Calculated properties

- GaSc3O6 in R3, #146: SCAN calculated band gap 4.92 eV
- rutile GeO2 (100) in P4_2/mnm, #136, 11.1 Å film: HSE06@PBE ionization energy 9.81 eV
- In2AsSb in P3m1, #156: PBEsol0 calculated band gap 0.69 eV; vs lab value: InAs0.50Sb0.50 (alloy, zinc blende, F-43m): band gap 0.11 eV (film, 5 K, magneto-infrared transmission)
- RuCoNi in P21/m, (001) surface, 12.3 Å film: RPBE work function 4.85 eV
- KAgAlF5 in Pmmm: PBEsol highest zone-centre vibration of the computed cell 636.2 cm⁻¹
- SrBi3 (111) in Pm-3m, #221, 11.5 Å film: revPBE+D3(BJ) (remark: doubtful: it includes the strain energy of another functional's geometry) surface energy 0.80 J/m²
- Cd3Hg3S5Se in P3m1, #156, Al-for-Hg substitution (Al_Hg) (site 2 of 3), 1 in 9: PBEsol lattice constant a 4.177 Å, lattice constant c 20.29 Å, mean distance from the doped site to its 4 nearest neighbours 2.303 Å, change in volume per atom -0.781 %
- Ga3AsSb2 (100) in I-4m2, #119, 4.2 Å film: PBEsol ionization energy 4.81 eV
- Hf4Zr2CN5 in Cm, #8: PET-OMat-S (machine-learned potential) transverse speed of sound in a polycrystal 3.567 km/s, elastic Debye temperature 515.3 K
- CsCl-type RuSi (110) in Pm-3m, #221, 10.2 Å film: r2SCAN surface energy 1.70 J/m²
- ZrTiInN in P-6m2, #187: PBE lattice constant a 3.193 Å, lattice constant c 14.59 Å
- Al3Si in P63/mmc: PBE calculated band gap 0.00 eV